Q: What does r²SCAN give for NbO2 (No. 205)?
A: The bulk modulus K is 272 GPa.
Experiment gives NbO2 (I41/a) a bulk modulus of 235 GPa.

Q: What does GGA-PBE give for SnSi7 (P-4m2) (on the lattice of GeSi7)?
A: The bulk modulus K is 102 GPa.

Task: estimate the SevenNet-0 (machine-learned potential) result for fluorite-type CuAl2.
Answer: bulk modulus K 105 GPa
Experimentally, CuAl2 (I4/mcm) has a bulk modulus of 117 GPa (powder, equation of state fit).

Q: What does PBE+D3(BJ) give for ZrSe2 (P-3m1)?
A: The bulk modulus K is 34 GPa.

Q: What does MEAM (force field) give for Mn3Co3Ni4 (No. 99)?
A: The bulk modulus K is 178 GPa.

Task: estimate the PET-OMAD-S (machine-learned potential) result for YAl4N5 (No. 87).
Answer: bulk modulus K 235 GPa

Task: estimate the PET-OMat-S (machine-learned potential) result for Co3NiGeSi3 (No. 146).
Answer: bulk modulus K 190 GPa

Task: estimate the PET-OMat-S+D3(BJ) (machine-learned potential) result for In2Ga2SSe3 (P3m1).
Answer: bulk modulus K 31 GPa

Q: What does optB88-vdW give for SnPtS4 (No. 12)?
A: The bulk modulus K is 40 GPa.

Task: estimate the SevenNet-0 (machine-learned potential) result for NbSiC2 (No. 186).
Answer: bulk modulus K 194 GPa

Task: estimate the GFN1-xTB (tight binding) result for InGa3Al2P6 (No. 156).
Answer: bulk modulus K 71 GPa

Q: What does MACE-MPA-0 (machine-learned potential) give for Ba2NbSnO6 (No. 123)?
A: The bulk modulus K is 108 GPa.

Q: What does MACE-MPA-0 (machine-learned potential) give for ordered Sc0.75Ga0.25N (No. 12)?
A: The bulk modulus K is 199 GPa.

Task: estimate the PET-MAD-S 1.6 (machine-learned potential) result for MgIn2As2 (No. 166).
Answer: bulk modulus K 55 GPa

Q: What does PET-OMat-S (machine-learned potential) give for Ti5Nb2NiSi8 (No. 6)?
A: The bulk modulus K is 135 GPa.

Task: estimate the PET-OMAD-S (machine-learned potential) result for Pt3Zn7 (No. 229).
Answer: bulk modulus K 92 GPa

Task: estimate the GGA-PBE result for LiPdO6Cl (No. 149).
Answer: bulk modulus K 72 GPa

Q: What does PET-MAD-S 1.6+D3(BJ) (machine-learned potential) give for YGaAlN3 (P3m1)?
A: The bulk modulus K is 216 GPa.

Q: What does CHGNet 0.3.0 (machine-learned potential) give for TaSbO5 (No. 63)?
A: The bulk modulus K is 175 GPa.

Task: estimate the TPSS result for Al.
Answer: bulk modulus K 87 GPa
As measured, it has a bulk modulus of 76 GPa (fcc).

Q: What does GGA-PBEsol give for GaBi (No. 216) (using the GaSb cell parameters)?
A: The bulk modulus K is 67 GPa.

Task: estimate the GGA-PBE result for TiGe (P63/mmc).
Answer: bulk modulus K 81 GPa

Q: What does GGA-PBE give for Li2ZrN2 (P-3m1)?
A: The bulk modulus K is 132 GPa.

Q: What does CHGNet 0.3.0+D3(BJ) (machine-learned potential) give for Li2TaSbO6 (No. 146)?
A: The bulk modulus K is 67 GPa.